Simulation summary

## IrSi in Pnma, (001) facet, MnP-type structure, axes b < a < c, 18.8 Å slab, with a stepped cut in a cell of 5.54 × 6.50 Å
r²SCAN results
remark: r2SCAN probably overstates the clean faces' magnetism
work function Φ: 4.7 eV
lab value: IrSi (Pnma): work function = 5.08 eV (photoemission in UHV)